Calculated properties

crystal & space group & system & theory & remark & result & observed \\
\hline
Zr2FeIr2CoGa2 & P-4m2 & - & MACE-MPA-0 (machine-learned potential) & - & elastic constant C44 91.01 GPa; Poisson's ratio (Hill average) 0.355; longitudinal speed of sound in a polycrystal 4.788 km/s; transverse speed of sound in a polycrystal 2.269 km/s; elastic Debye temperature 306.7 K & - \\
TiIn$_{2}$RbCl$_{6}$ & #146 & - & PBEsol+DMFT & - & largest lasting moment of a d shell in the paramagnet 1.000 μB; largest instantaneous moment of a d shell 1.394 μB & - \\
ordered In$_{0.25}$Al$_{0.75}$As$_{0.875}$P$_{0.125}$ & #156 & - & HSE06 & - & calculated band gap 1.8 eV & - \\
Zr$_{3}$CdO & #63 & constrained to the MgZr$_{3}$O lattice & r²SCAN+rVV10 & - & density of states within about 0.2 eV of the Fermi level 0.607 states/eV per atom & - \\
Ge$_{7}$S$_{3}$SeTe$_{3}$ & #160 & - & GGA-PBEsol & - & volume 22 Å³/atom & - \\
B2 FeCo & - & under biaxial strain of +4.5% in the (110) plane, other dimensions fixed & r²SCAN & - & net magnetic moment 2.5 μB/atom & unstrained FeCo (ordered CsCl type, Pm-3m): saturation moment per atom = 2.5 μB (298 K, atomically ordered, approximate value) \\
FePd & Pm-3m & - & GGA-PBEsol & not the ground state & largest spin moment on one atom 3.005 μB & FePd (P4/mmm): ordered moment = 2.9 μB (for Fe, neutron diffraction) \\
Tl$_{2}$S & #164 & - & GGA-PBEsol & doubtful: it relaxed to a cell whose proportions differ from the given one's by over 8% & volume 29 Å³/atom & volume = 28.71 Å³/atom (diffraction) \\
Ti$_{4}$C$_{3}$O & #65 & - & MACE-MPA-0 (machine-learned potential) & - & formation energy -1.4 eV/atom & - \\
cubic perovskite SrSiO$_{3}$ & - & (001)-plane biaxial strain: -1.5% & rSCAN & - & volume 10 Å³/atom & unstrained SrSiO3 (C2/c): volume = 14.87 Å³/atom (293 K, diffraction) \\
Zn3HfRh8 & P3m1 & - & PET-MAD-S 1.6 (machine-learned potential) & without LO-TO splitting & highest zone-center phonon frequency 334 cm-1 & - \\
YAg2Ga2 & I4/mmm & - & r²SCAN & - & density of states within about 0.2 eV of the Fermi level 0.441 states/eV per atom & - \\
TaTi$_{5}$Sb$_{2}$ & #115 & - & MACE-MPA-0 (machine-learned potential) & - & shear modulus (Hill average) 53.21 GPa; Young's modulus (Hill average) 142.4 GPa; elastic constant C11 240.2 GPa; elastic constant C12 103.7 GPa; elastic constant C13 93.46 GPa; elastic constant C33 256.8 GPa & - \\
Sr$_{6}$CSCl$_{6}$ & #123 & - & r²SCAN0 & - & calculated band gap 0.6 eV & - \\
V$_{2}$SnS$_{5}$Te & #156 & (0001)-plane biaxial strain: +1.5% & vdW-DF2 & - & volume 23 Å³/atom & - \\
HfRu6Sn & P4/mmm & - & GGA-PBEsol & - & density of states within about 0.2 eV of the Fermi level 1.345 states/eV per atom & - \\
In2Ga4Te3S3 & Cm & - & MACE-MPA-0+D3(BJ) (machine-learned potential) & - & lowest optical phonon at the zone centre (negative if imaginary) 38.33 cm⁻¹ & - \\
CsKTl2Se4 & I422 & I422 order with 33% unlike pairs & HSE06 & - & calculated band gap 2.0 eV & - \\
ZnMgSi & #194 & - & r²SCAN+SOC & - & volume 18 Å³/atom & - \\
Al$_{2}$Ga$_{4}$N$_{5}$P & #8 & at p = 2 GPa & r²SCAN & - & volume 12 Å³/atom & - \\
C14H14N4O4 & P-1 & at 2 GPa & RS-DDH & - & calculated smallest direct gap 4.271 eV & - \\
Ti2Ru2CoCuAl2 & P-4m2 & P-4m2 order with 100% unlike pairs & r²SCAN+rVV10 & - & volume 13 Å³/atom & - \\
Co$_{2}$Ta & #227 & (001)-plane biaxial strain: -0.75% & PBEsol+DMFT & - & largest lasting moment of a d shell in the paramagnet 0.234 μB; largest instantaneous moment of a d shell 1.475 μB; mass enhancement of the quasiparticles 1.364 & - \\
CaPb$_{2}$B$_{2}$Se$_{6}$ & #12 & - & PET-OMat-S (machine-learned potential) & - & volume 28 Å³/atom & - \\
MgSc$_{2}$CSn & #123 & - & BEEF-vdW & - & formation energy -0.6 eV/atom & - \\
Mn$_{5}$Te$_{4}$ & #87 & - & PBEsol+DMFT & - & largest lasting moment of a d shell in the paramagnet 2.283 μB; largest instantaneous moment of a d shell 2.867 μB & - \\
ordered InAs$_{0.25}$P$_{0.25}$Sb$_{0.5}$ & #82 & applied [001]–[110] shear of +2.25% & SG4 & - & calculated band gap 0.0 eV & - \\
AlSc$_{3}$O$_{6}$ & #146 & at p = 9 GPa & mBJ & doubtful & mean electron effective mass 2.60 m_e & - \\
NiCo$_{3}$ & #187 & (0001)-plane biaxial strain: +0.5% & rSCAN & - & net magnetic moment 1.5 μB/atom & - \\
defect chalcopyrite Ga$_{2}$MnSe$_{4}$ & - & -0.5% axial strain in the [001] direction & LDA & - & largest spin moment on one atom 4.242 μB & unstrained Ga2MnSe4 (I-4): ordered moment = 4.8 μB (for Mn, neutron powder diffraction at 4.2 and 3 K) \\
BiNi$_{4}$Ag$_{4}$ & #139 & constrained to the Ag$_{4}$Cd$_{4}$Bi lattice & HSE06 & - & calculated band gap 0.0 eV & - \\
K2VCl3F & Immm & spins alternating (110) planes & optB88-vdW & - & largest spin moment on one atom 2.650 μB; energy relative to the ferromagnetic start -65.56 meV per V atom & - \\